Simulation summary

## Ba₃Rh(BO₃)₃ (space group #148)
DFT-HSE06 results
electronic permittivity: 3.54
refractive index: 1.88
birefringence: 0.093
reflectance below the gap: 0.094
electronic polarisability: 23.2 Å³ per formula unit

## NaZnSiO3(OH) (space group P212121)
DFT-HSE06 results
electronic permittivity: 2.52
refractive index: 1.59
birefringence: 0.027
reflectance below the gap: 0.052
electronic polarisability: 7.39 Å³ per formula unit

## Nd₂Si₂O₇ (neodymium pyrosilicate) (space group #14)
DFT-r2SCAN results
electronic permittivity: 3.46
ionic permittivity: 8.95
refractive index: 1.86
birefringence: 0.036
reflectance below the gap: 0.090
electronic polarisability: 14.7 Å³ per formula unit

## AgScV₂O₇ (space group #5)
DFT-HSE06 results
electronic permittivity: 4.13
refractive index: 2.03
birefringence: 0.096
reflectance below the gap: 0.116
electronic polarisability: 18.3 Å³ per formula unit

## GaGeSe (space group R-3m)
r²SCAN and r²SCAN+rVV10 results
electronic permittivity: 8.83
ionic permittivity: 2.00
refractive index: 2.97
birefringence: 0.305
reflectance below the gap: 0.246
electronic polarisability: 12.5 Å³ per formula unit

## K₃GdF₆ (space group #14)
DFT-HSE06 results
electronic permittivity: 1.92
refractive index: 1.38
birefringence: 0.008
reflectance below the gap: 0.026
electronic polarisability: 10.5 Å³ per formula unit

## SrGa₄O₇ (space group #31)
DFT-r2SCAN results
electronic permittivity: 3.16
ionic permittivity: 8.76
refractive index: 1.78
birefringence: 0.008
reflectance below the gap: 0.078
electronic polarisability: 16.9 Å³ per formula unit

## Bi₂InO₄F (space group #12)
DFT-HSE06 results
electronic permittivity: 5.08
refractive index: 2.25
birefringence: 0.146
reflectance below the gap: 0.149
electronic polarisability: 15.5 Å³ per formula unit

## La₂Ag₂Ti₃O₁₀ (space group #139)
DFT-HSE06 results
electronic permittivity: 5.00
refractive index: 2.24
birefringence: 0.017
reflectance below the gap: 0.146
electronic polarisability: 28.9 Å³ per formula unit

## γ-tellurium(IV) oxide (space group #19)
DFT-HSE06 results
electronic permittivity: 4.33
refractive index: 2.08
birefringence: 0.107
reflectance below the gap: 0.123
electronic polarisability: 5.97 Å³ per formula unit
observed: TeO2 (P41212): refractive index = 2.26 (at 633 nm); TeO2 (alpha, tetragonal paratellurite, P41212): electronic permittivity = 5.38 (single crystal, along c, 300 K, FT-IR reflectance); TeO2 (tellurite, Pbca): size of the birefringence = 0.35 (single crystal, at 671 nm)

## BaCuV₂O₇ (space group #62)
r²SCAN and HSE06 results
electronic permittivity: 3.76
ionic permittivity: 5.18
refractive index: 1.94
birefringence: 0.111
reflectance below the gap: 0.102
electronic polarisability: 17.7 Å³ per formula unit

## TaFeRuAl (space group #216)
DFT-r2SCAN results
electronic permittivity: 27.9
ionic permittivity: 22.6
refractive index: 5.28
birefringence: 0.000
reflectance below the gap: 0.465
electronic polarisability: 11.7 Å³ per formula unit

## BaWF₇ (space group #11)
DFT-HSE06 results
electronic permittivity: 2.42
refractive index: 1.55
birefringence: 0.029
reflectance below the gap: 0.047
electronic polarisability: 9.94 Å³ per formula unit

## Na₂PdH₄ (space group #139)
DFT-r2SCAN results
electronic permittivity: 3.32
ionic permittivity: 3.25
refractive index: 1.82
birefringence: 0.038
reflectance below the gap: 0.085
electronic polarisability: 9.44 Å³ per formula unit

## xenotime-type scandium(III) phosphate
DFT-r2SCAN results
electronic permittivity: 3.55
ionic permittivity: 7.46
refractive index: 1.88
birefringence: 0.128
reflectance below the gap: 0.094
electronic polarisability: 6.90 Å³ per formula unit

## Ag₅VS₄F₂ (space group #38)
DFT-r2SCAN results
electronic permittivity: 9.66
ionic permittivity: 6.97
refractive index: 3.11
birefringence: 0.558
reflectance below the gap: 0.263
electronic polarisability: 40.6 Å³ per formula unit